Simulation summary

compound, space group, case, functional, remark, result, measured
TaP2, P-1, -, PET-OMAD-S (machine-learned potential), -, compression modulus 161 GPa, -
trigonal ZnCo2Ge2, "P-3m1, No. 164", -, TM, -, heat of formation -0.20 eV per atom, -
cubic CdSe, "Fm-3m, No. 225", P = 1 GPa, SCAN, -, mean atomic volume 22.5 Å³ per atom, CdSe (P63mc) at ambient pressure: volume 28.05 Å³/atom (diffraction)
orthorhombic TiZr2HfN4, "Pmmm, No. 47", -, SevenNet-0 (machine-learned potential), without LO-TO splitting, maximum zone-center phonon frequency (no LO-TO splitting) 532 1/cm, -
tetragonal Ti2CaSrN4, "P4mm, No. 99", -, HLE17, doubtful, CBM effective mass 0.37 m_e, -
tetragonal GaAgMg2S4, "I-42m, No. 121", -, PET-MAD-S 1.6 (machine-learned potential), -, wavenumber of the lowest-lying optical phonon at the Brillouin zone centre (negative if imaginary) 60.14 1/cm, -
Ag2CuRu, P4mm, -, MACE-MPA-0 (machine-learned potential), -, mean atomic volume 15.4 Å³ per atom, -
rhombohedral GaIn3S3Se3, "R3, No. 146", -, DFT-PBEsol, -, mean atomic volume 22.6 Å³ per atom, -
rhombohedral CoRu4Mo, "R3, No. 146", -, DFT-HSE06, -, wavenumber of the lowest-lying optical phonon at the Brillouin zone centre (negative if imaginary) 104.4 1/cm, -
cubic ZnCd3S4, "P-43m, No. 215", -, DFT-HSE06, -, computed band gap 2.16 eV, -
tetragonal Na2Rb2SeTe, "P4mm, No. 99", in the unit cell of K2Na2SeTe, DFT-PBEsol, -, wavenumber of the lowest-lying optical phonon at the Brillouin zone centre (negative if imaginary) 57.30 1/cm; average high-frequency dielectric constant 4.228; orientationally averaged refractive index in the long-wavelength limit 2.056; Δn (n_e − n_o) -0.015, -
cubic Ge6SiO8, "F-43m, No. 216", -, MACE-MPA-0 (machine-learned potential), -, Hill shear modulus 21.53 GPa; Hill-averaged Young's modulus 56.41 GPa; elastic tensor component C11 66.61 GPa; elastic tensor component C12 40.82 GPa; elastic tensor component C44 30.36 GPa; ν (Hill average) 0.310, -
rhombohedral Al7P2As3Sb2, "R3m, No. 160", -, DFT-PBEsol, -, mean atomic volume 23.8 Å³ per atom, -
cubic WVNbTi, "F-43m, No. 216", P = 1.5 GPa, OFR2, -, mean atomic volume 15.5 Å³ per atom, -
tetragonal Al2LiNaTe4, "I-4, No. 82", -, PET-OMAD-S+D3(BJ) (machine-learned potential), -, mean atomic volume 30.1 Å³ per atom, -
monoclinic HfZnIn2N4, "Pm, No. 6", -, DFT-r2SCAN, -, mean atomic volume 14.6 Å³ per atom, -